Calculated properties

Within LDA, In2GaAl3N6 in Cm is found to have a computed minimum vertical band gap of 1.792 eV.
Within PBE+D3(BJ), wurtzite BP in P63mc is found to have a computed minimum vertical band gap of 2.786 eV. In experiments on BP (F-43m), the smallest direct gap is 4.25 eV (film, photo- and electroreflectance).
SrMnBi2 in I-4m2 ([110] axis strained uniaxially by +2.25%) was studied in B3LYP (remark: doubtful: the step to a band edge, which was taken from another method's bands, may not hold here), where its computed minimum vertical band gap equals 1.060 eV.
beta-Si3N4 in P63/m (+0.5% biaxial strain in the (10-10) plane) was studied in PBE0@PBE, where its computed minimum vertical band gap equals 6.634 eV. In experiments on unstrained Si3N4 (cubic spinel, Fd-3m), the band gap is 4.8 eV (powder, soft X-ray absorption and emission spectroscopy).
KTlSnF6 in P3m1 was studied in HSE06@PBE, where its computed minimum vertical band gap equals 6.155 eV.
Within WC, a sheet of Sn3S4Se2 is found to have a computed minimum vertical band gap of 0.933 eV.
Within LAK, C3Si in P3m1 is found to have a computed minimum vertical band gap of 3.964 eV.
Within HSE06@PBE, double perovskite Ba2ZnMoO6 (-0.75% (001) biaxial strain) is found to have a computed minimum vertical band gap of 4.209 eV.
Within LDA, Mo2S3Se in P3m1 (uniaxial [11-20] strain of +1%, laterally clamped) is found to have a computed minimum vertical band gap of 1.275 eV.
Within r²SCAN, a 2D sheet of PbSe (lead(II) selenide) (biaxial in-plane strain ε = +2.4%) is found to have a computed minimum vertical band gap of 1.794 eV.
Within PBEsol0, CaFCl in P4/nmm (-0.75% biaxial strain in the (001) plane) is found to have a computed minimum vertical band gap of 7.792 eV.
CdZnSSe in P3m1 (at 4 GPa) was studied in PBEsol, where its computed minimum vertical band gap equals 0.660 eV. In experiments on Cd0.5Zn0.5S0.5Se0.5 (wurtzite, P63mc), the band gap is 2.43 eV (film, 300 K, optical transmission).
Ga4TeSe3 in P-3m1 (strained +4.5% in shear between [11-20] and [0001]) was studied in r²SCAN+D3(BJ), where its computed minimum vertical band gap equals 1.067 eV.
Within rev-vdW-DF2, Hf4Se7Te in Pm (+3% biaxial strain in the (001) plane, other dimensions held) (remark: doubtful: the gap is so narrow that the bands may be crossed or inverted) is found to have a computed minimum vertical band gap of 0.192 eV.
Within GW (G0W0 from PBE), rock salt aluminum nitride is found to have a computed minimum vertical band gap of 7.160 eV. As measured, AlN (F-43m) has a smallest direct gap of 5.93 eV (film, spectroscopic ellipsometry).
CdMg2ZnS3Se in Cm was studied in LDA, where its computed minimum vertical band gap equals 1.821 eV.
Within GW (G0W0 from PBE), Cs2SiSe3 in C2/m (strained +5.4% in shear between [001] and [010]) is found to have a computed minimum vertical band gap of 3.937 eV.
Within LAK, Ca2HfZrO6 in Fm-3m (keeping the Sr2HfZrO6 lattice) is found to have a computed minimum vertical band gap of 4.207 eV.
KCdCl3 in Pm-3m was studied in vdW-DF-cx, where its computed minimum vertical band gap equals 2.596 eV.
CdZn2O3 in Cm ([100] axis strained uniaxially by +3%) was studied in PBE+D3, where its computed minimum vertical band gap equals 0.331 eV.
HfZrSi2O8 in I-4m2 (-3% (001) biaxial strain) was studied in HSE06@PBE, where its computed minimum vertical band gap equals 7.652 eV.
Within PBEsol, SrAg4CdO4 in C2 (remark: doubtful: it relaxed to a cell whose proportions differ from the given one's by over 8%) is found to have a computed minimum vertical band gap of 0.361 eV.
K4Cl3Br in Pmmm was studied in HSE06@PBE, where its computed minimum vertical band gap equals 6.019 eV.
A sheet of WTiMoS6 (+1% uniaxial strain in its plane, at right angles to a shortest lattice vector, other dimensions held) was studied in PW91, where its computed minimum vertical band gap equals 0.281 eV.
Within HSEsol, rutile SnO2 in P42/mnm (+1% biaxial strain in the (001) plane) is found to have a computed minimum vertical band gap of 2.165 eV. Experimentally, unstrained SnO2 (rutile, P42/mnm) has a band gap of 3.8 eV (powder, UV-vis-NIR diffuse reflectance).
Within PBE, cubic lead titanium oxide (input space group Pmmm, No. 47) is found to have a computed minimum vertical band gap of 1.630 eV.
Within PBEsol, Li2TaAsO6 in R-3 (keeping the Li2TaNbO6 lattice) is found to have a computed minimum vertical band gap of 2.514 eV.
Within LDA (VWN), Pb2TiSnO6 in P4/mmm (at 15 GPa) is found to have a computed minimum vertical band gap of 1.768 eV.
Within HSEsol, Hf2ZrSiO8 in Pmm2 (on the lattice of Hf2ZrTiO8) is found to have a computed minimum vertical band gap of 2.821 eV.
Within HSE06@PBE, Lu2Se3 (lutetium(III) selenide) in R-3c is found to have a computed minimum vertical band gap of 3.260 eV.
Within r²SCAN+rVV10, SnMoS4 in P-6m2 (+1.2% (0001) biaxial strain) (remark: doubtful: the gap is so narrow that the bands may be crossed or inverted) is found to have a computed minimum vertical band gap of 1.137 eV.
Föppl-structure lithium peroxide (+1.5% (0001) biaxial strain) was studied in r²SCAN, where its computed minimum vertical band gap equals 2.881 eV. As measured, unstrained LiO (P63/mmc) has an optical gap of 3.0 eV (powder, 295 K, UV/Vis diffuse reflectance).